Computed values

Within r²SCAN, neutral antisite Cd on the Zn sublattice (CdZn) (site 2 of 2) in MgCdZn₄O₆ in P3 (calculated in a cell of 36 atoms) is found to have a calculated maximum gap around the Fermi energy of 1.310 eV and a calculated energy gap between occupied and unoccupied states of 1.310 eV. Within HSE, a S-for-Br substitution (SBr) (site 2 of 3) in CuFeBr₃I in P1 (1-in-12 replacement) (remark: doubtful) is found to have a calculated maximum gap around the Fermi energy of 1.294 eV. Within r²SCAN, a neutral Sc monovacancy (VSc) (site 3 of 3) in Sc₅In₃N₈ in Amm2 (calculated in a cell of 32 atoms) (remark: doubtful: the moment doesn't fit the electron count, so bands are partly filled on this k-mesh) is found to have a calculated maximum gap around the Fermi energy of 1.831 eV and a calculated energy gap between occupied and unoccupied states of 0.000 eV. Within r²SCAN, CaMgPO4F in C2/c is found to have a calculated maximum gap around the Fermi energy of 6.592 eV and a calculated energy gap between occupied and unoccupied states of 6.592 eV. Within DD-r²SCANH, a neutral Li monovacancy (VLi) (site 2 of 3) in Li₃RuO₄ in P2/c (calculated in a cell of 32 atoms) is found to have a calculated maximum gap around the Fermi energy of 1.199 eV, a calculated energy gap between occupied and unoccupied states of 1.199 eV, a total magnetization of the cell of 1 μ_B and a maximum site-projected spin moment of 1.711 μ_B. A neutral Cd vacancy (5-fold site) in CdZnGeO4 in Cm (28-atom cell) was studied in HSE (remark: doubtful: the result may owe much to the strain of another method's geometry), where its calculated maximum gap around the Fermi energy equals 1.599 eV and its calculated energy gap between occupied and unoccupied states equals 0.175 eV. Within HSE, KNaTeBr₆ in P312 is found to have a calculated maximum gap around the Fermi energy of 3.286 eV and a calculated energy gap between occupied and unoccupied states of 3.286 eV. Experiment gives undoped Cu2CdSiS4 (orthorhombic, Pmn21) a band gap of 2.45 eV. Within DD-r²SCANH, a Tl-for-Cd substitution (TlCd) in Cu₂CdSiS₄ in I4̄2m (1-in-5 replacement) is found to have a calculated maximum gap around the Fermi energy of 1.235 eV, a calculated energy gap between occupied and unoccupied states of 0.896 eV, a total magnetization of the cell of 1 μ_B and a maximum site-projected spin moment of 0.201 μ_B. Within r²SCAN, a neutral Se monovacancy (VSe) in NiSeO₃ in Pnma (calculated in a cell of 40 atoms) (remark: not the ground state; doubtful) is found to have a calculated maximum gap around the Fermi energy of 0.602 eV. A Mn-for-Li substitution (MnLi) (site 1 of 3) in Li₇TaO₆ in R3 (1-in-14 replacement) was studied in HSE, where its calculated maximum gap around the Fermi energy equals 3.373 eV, its calculated energy gap between occupied and unoccupied states equals 0.000 eV, its total magnetization of the cell equals 4 μ_B and its maximum site-projected spin moment equals 4.482 μ_B. Within HSE, Cd substituting for Ag in BaAgTeF in P4/nmm (12.5% Cd) (remark: doubtful: a missing or small moment may come from starting with too little spin, or none) is found to have a calculated maximum gap around the Fermi energy of 1.869 eV. Within r²SCAN+D3(BJ), neutral antisite Cl on the Se sublattice (ClSe) in AsSeCl in C2/m (calculated in a cell of 36 atoms) is found to have a calculated maximum gap around the Fermi energy of 1.258 eV and a calculated energy gap between occupied and unoccupied states of 0.000 eV. A P-for-As substitution (PAs) (site 3 of 3) in Al₆As₅Sb in P4̄m2 (1-in-20 replacement) was studied in GGA-PBEsol, where its calculated maximum gap around the Fermi energy equals 0.975 eV and its calculated energy gap between occupied and unoccupied states equals 0.975 eV. Neutral antisite Se on the S sublattice (SeS) (site 2 of 2) in Mg₃S₂Se in Cc (calculated in a cell of 72 atoms) was studied in r²SCAN+D3(BJ), where its calculated maximum gap around the Fermi energy equals 3.726 eV and its calculated energy gap between occupied and unoccupied states equals 3.726 eV. Pb substituting for Tl in HCuTlSeO5 in P21/m (1 in 4) was studied in HISS (remark: not the ground state; doubtful), where its calculated maximum gap around the Fermi energy equals 2.839 eV. When undoped CuCNS (beta, hexagonal (rhombohedral), R3m) is measured, the band gap is 3.6 eV (powder, UV-visible absorption). Within GGA-PBEsol, a Mo-for-Cu substitution (MoCu) in rhombohedral β-CuCNS (1-in-8 replacement) is found to have a calculated maximum gap around the Fermi energy of 0.373 eV and a calculated energy gap between occupied and unoccupied states of 0.027 eV. Within M06-SX, a Ge-for-B substitution (GeB) in Ca₃BSbO₃ in P6₃/mmc (1-in-6 replacement) is found to have a calculated maximum gap around the Fermi energy of 1.764 eV, a calculated energy gap between occupied and unoccupied states of 0.842 eV, a total magnetization of the cell of 1 μ_B and a maximum site-projected spin moment of 0.239 μ_B. Rb₅H₃Cl₂ in C2/m was studied in SCAN+rVV10, where its calculated maximum gap around the Fermi energy equals 3.419 eV and its calculated energy gap between occupied and unoccupied states equals 3.419 eV. Within TPSSh, Y₂Sc₃In₂N₇ in R3m is found to have a calculated maximum gap around the Fermi energy of 1.371 eV and a calculated energy gap between occupied and unoccupied states of 1.371 eV. Within r²SCAN, a Sb-for-Se substitution (SbSe) (next to 1 In and 3 Zn) in Zn₃InAlSe₆ in R3 (1-in-18 replacement) is found to have a calculated maximum gap around the Fermi energy of 1.534 eV and a calculated energy gap between occupied and unoccupied states of 0.000 eV. When ZnSnP2 (I-42d) is measured, the band gap is 1.45 eV (chalcopyrite, 300 K, direct, undoped). Within PBEsol+SOC, chalcopyrite ZnSnP2 in I-42d is found to have a calculated maximum gap around the Fermi energy of 0.754 eV and a calculated energy gap between occupied and unoccupied states of 0.754 eV. Within HISS, a Si-for-Fe substitution (SiFe) in R-phase BiFeO₃ (1-in-6 replacement) (remark: doubtful) is found to have a calculated maximum gap around the Fermi energy of 2.489 eV. Within HSE, neutral antisite Te on the Pb sublattice (TePb) (site 2 of 4) in Pb₄Cd₃S₅Te₂ in P1 (calculated in a cell of 28 atoms) is found to have a calculated maximum gap around the Fermi energy of 1.108 eV and a calculated energy gap between occupied and unoccupied states of 1.108 eV. When AgAlS2 (chalcopyrite, I-42d) is measured, the band gap is 3.13 eV. AgAlS₂ in P3m1 was studied in evGW@r²SCAN, where its calculated maximum gap around the Fermi energy equals 3.058 eV and its calculated energy gap between occupied and unoccupied states equals 3.058 eV.